rhombohedral Cu2ScAlO4 [R-3m], 1:1 superlattice by r²SCAN → computed energy band gap 2.21 eV
rhombohedral PbSnO3 [R-3] by HSE06 (remark: doubtful: it relaxed to a cell whose proportions differ from the given one's by over 8%) → average volume per atom 18.7 Å3/atom; vs experiment: PbSnO3 (Fd-3m): volume 15.39 Å³/atom (diffraction)